DFT results

* Bi2TeS2 (R3m): r²SCAN bulk modulus 25 GPa
* gallium hafnium nitride GaHf4N3 (P63/mmc, no. 194): r²SCAN bulk modulus 210 GPa
* C11b NbSi2: r²SCAN bulk modulus 180 GPa [measured: NbSi2 (P6222): bulk modulus = 191.5 GPa (single crystal, resonant ultrasound spectroscopy)]
* yttrium magnesium oxide YMgO (Cmce, no. 64): r²SCAN bulk modulus 59 GPa
* Zr2ZnAl3 intermetallic (Cmmm, no. 65): r²SCAN bulk modulus 108 GPa
* MgHf3N (Cmcm): r²SCAN bulk modulus 123 GPa
* Heusler ScPd2Al (Fm-3m, no. 225): LDA bulk modulus 158 GPa
* orthorhombic perovskite GdGaO3: r²SCAN+rVV10 bulk modulus 202 GPa